Computed values

At the DFT (r2SCAN) level, rhombohedral C2S in R-3 shows a volume of 14.2 Å³ per atom. When Ca2SiO4 (P21/c) is measured, the volume is 12.33 Å³/atom (diffraction). According to DFT (r2SCAN), tetragonal MgAu3 in I4/mmm has a volume of 17.3 Å³ per atom. Experiment gives MgAu3 (Cmcm) a volume of 16.92 Å³/atom (diffraction). According to r2SCAN+rVV10, triclinic AgHgCdTe3 in P-1 has a volume of 30.0 Å³ per atom. According to DFT (r2SCAN), Ag4ScSn3Te8 in R-3m has a volume of 27.6 Å³ per atom. According to DFT (r2SCAN), Ta2MoOs in Fm-3m has a volume of 16.2 Å³ per atom. At the r2SCAN+rVV10 level, monoclinic CdBe3S4 in P2_1 shows a volume of 16.5 Å³ per atom. At the r2SCAN+rVV10 level, orthorhombic SbB3O6 in P2_12_12_1 shows a volume of 13.2 Å³ per atom. At the r2SCAN+rVV10 level, trigonal La3SbTe2 in P-3m1 shows a volume of 34.1 Å³ per atom. According to DFT (r2SCAN), tetragonal Sc15Zr21B4C36 in P4mm has a volume of 12.9 Å³ per atom. At the DFT (r2SCAN) level, HfTe3O8 in Ia-3 shows a volume of 15.3 Å³ per atom. As measured, it has a volume of 14.99 Å³/atom (diffraction). At the DFT (r2SCAN) level, cubic copper(I) oxide in Fd-3m shows a volume of 24.5 Å³ per atom. Experimentally, Cu2O (Pn-3m) has a volume of 12.97 Å³/atom (diffraction). According to DFT (r2SCAN), NaSi6N4 in P1 has a volume of 13.4 Å³ per atom.